Calculated properties

We ran HSE on the (100) surface of CsSrCl3 in P4/mbm (11.6 Å film) and found that its specific surface energy is 0.23 J/m². We ran HSE06+D3(BJ) on a substitutional Sb impurity at the S site (Sb_{S}) (site 3 of 4) in Sn3TiS8 in No. 164 (1 of 24 replaced) (remark: doubtful) and found that its net magnetic moment of the simulation cell (spin only) is 0.000 μB and its max. atomic spin moment m_s is 0.000 μB. When a substitutional Si impurity at the Al site (Si_{Al}) (site 6 of 6) in Al6GaP2As5 in No. 160 (1 of 18 replaced) is calculated with PBE0 (remark: doubtful: the k-mesh, or the interpolation on it, may be too coarse), the computed widest DOS gap near the Fermi level E_F is 1.600 eV, the net magnetic moment of the simulation cell (spin only) is 1 μB and the max. atomic spin moment m_s is 0.097 μB. When Ga2GeSe in No. 122 is calculated with r²SCAN, the atomic volume is 23.8 Å³/atom. When LaGeI in No. 164 is calculated with HSE06+D3(BJ), the density of electronic states g(E) within roughly 0.4 eV on either side of the Fermi level is 0.243 states/eV per atom. We ran GGA-PBEsol on the (11-20) surface plane of Ni2PdCo in No. 187 (film thickness 3.8 Å) and found that its average distance from each atom to its closest neighbor is 2.342 Å, its film thickness measured between the outermost atomic centers is 2.772 Å and its shortest nearest-neighbor distance is 2.160 Å. When the (010) surface plane of La5PAs4 in No. 71 (film thickness 6.1 Å) is calculated with HSE, the computed bandgap is 0.42 eV. When InCs3F4 in No. 160 is calculated with HSE, the formation energy from the elements is -2.50 eV/atom. When a substitutional Ir impurity at the Nb site (Ir_{Nb}) (7-fold site) in Nb5Te4 in No. 87 (1 of 15 replaced) is calculated with r²SCAN, the lattice constant a is 10.38 Å, the unit cell dimension c is 3.741 Å, the mean distance between the dopant and its 7 nearest neighbours is 2.760 Å and the relative change in volume per atom is 0.808 %. We ran r²SCAN on marcasite-type nickel diselenide in No. 58 and found that its density of electronic states g(E) within roughly 0.2 eV on either side of the Fermi level is 0.595 states/eV per atom. When a neutral Fe vacancy defect (Vac_{Fe}) in Ga2CuRh4Fe in No. 123 (supercell size: 32 atoms) is calculated with r²SCAN, the density of electronic states g(E) within roughly 0.4 eV on either side of the Fermi level is 0.626 states/eV per atom, the spin polarisation of the electronic states near the Fermi level is -15.25 %, the net magnetic moment of the simulation cell (spin only) is 14.84 μB and the max. atomic spin moment m_s is 3.465 μB. When the (010) surface plane of GdTaO4 (gadolinium tantalate) in No. 13 (film thickness 5.5 Å) is calculated with HSE, the IP is 8.55 eV. We ran mBEEF on AlZnPd4Zr2 in No. 164 and found that its density of electronic states g(E) within roughly 0.4 eV on either side of the Fermi level is 0.553 states/eV per atom. We ran optB88-vdW on the (010) surface plane of CoZr2Si in No. 26 (film thickness 5.3 Å) (remark: doubtful: it includes the strain energy of another functional's geometry) and found that its specific surface energy is 2.32 J/m². We ran PBEsol+D3 on the (010) surface plane of Hg2CdTe3 in No. 9 (film thickness 20.7 Å) and found that its IP is 4.99 eV. We ran HSE on the (11-20) surface plane of CrNaSe2 in No. 160 (film thickness 5.6 Å) (remark: doubtful) and found that its work function φ is 4.60 eV. We ran r²SCAN on a neutral Ru vacancy defect (Vac_{Ru}) (14-fold site) in Al6Cu2IrRu3 in No. 123 (supercell size: 48 atoms) and found that its mean outward relaxation of the nearest neighbours around the defect is -0.003 Å and its maximum displacement of a host atom from its unrelaxed position is 0.048 Å. When HgCs4P2 in No. 166 is calculated with GGA-PBEsol (remark: without LO-TO splitting), the highest phonon wavenumber at q = 0 (without LO–TO splitting) is 320 cm⁻¹. We ran BLYP on a substitutional Ti impurity at the Sn site (Ti_{Sn}) in a sheet of SnZrHfS6 (1 of 4 replaced) and found that its computed widest DOS gap near the Fermi level E_F is 0.785 eV and its computed electronic gap between occupied and empty levels is 0.785 eV. When the (001) surface of scheelite-type ScVO4 in I41/a (7.9 Å film) is calculated with LDA, the computed bandgap is 2.47 eV. As measured, bulk ScVO4 (I41/amd) has an optical gap of 3.49 eV (77 K, lowest band of the luminescence excitation spectrum). When Sn4Mn4Y2La in No. 71 is calculated with GGA-PBEsol, the density of electronic states g(E) within roughly 0.4 eV on either side of the Fermi level is 0.965 states/eV per atom, the spin polarisation of the electronic states near the Fermi level is -47.44 %, the Hill shear modulus is 40.52 GPa, the Young's modulus E in the Hill approximation is 102.2 GPa, the highest Γ-point phonon frequency of the simulation cell is 226.3 cm⁻¹ and the max. atomic spin moment m_s is 3.175 μB. We ran HSE12 on a neutral Zr vacancy defect (Vac_{Zr}) (site 2 of 3) in NbZr6C7 in No. 166 (supercell size: 42 atoms) (remark: doubtful: the cell's symmetry or starting geometry may have kept it from a lower structure) and found that its density of electronic states g(E) within roughly 0.4 eV on either side of the Fermi level is 0.146 states/eV per atom. When a neutral Y vacancy in YNi4Sb2 in P42/mnm (28-atom cell, from the pure elements) is calculated with PET-OMAD-S (machine-learned potential), the ΔE_f is 2.61 eV. When the (100) surface of Cs2RbI3 in Immm (8.0 Å film) is calculated with r²SCAN, the electron affinity χ is 1.33 eV. We ran GGA-PBEsol on HgP2 in No. 96 and found that its Debye temperature (elastic) is 264.6 K. When Mo5S3Se7 in No. 8 is calculated with MS0 (remark: doubtful), the electron band mass is 0.63 m_e. We ran MACE-MPA-0 (machine-learned potential) on the (110) surface plane of CuY3 in No. 123 (film thickness 7.3 Å) and found that its specific surface energy is 0.83 J/m². We ran r²SCAN on rock-salt lanthanum nitride and found that its atomic volume is 18.6 Å³/atom. Experimentally, LaN (Fm-3m) has a volume of 18.50 Å³/atom (diffraction). When the (110) surface plane of NiIr4Ru4 in No. 139 (film thickness 11.3 Å) is calculated with HSE12s, the computed bandgap is 0.00 eV. When the (11-20) surface plane of Sn2NiAuPd in No. 156 (film thickness 4.4 Å) is calculated with GGA-PBEsol (remark: doubtful), the density of electronic states g(E) within roughly 0.2 eV on either side of the Fermi level is 0.589 states/eV per atom. We ran r2SCAN-L on La3GeS2 in No. 164 and found that its computed bandgap is 0.00 eV. We ran GGA-PBEsol on the (110) surface plane of Ni2LaGeSb in No. 129 (film thickness 8.6 Å) and found that its work function φ is 4.07 eV.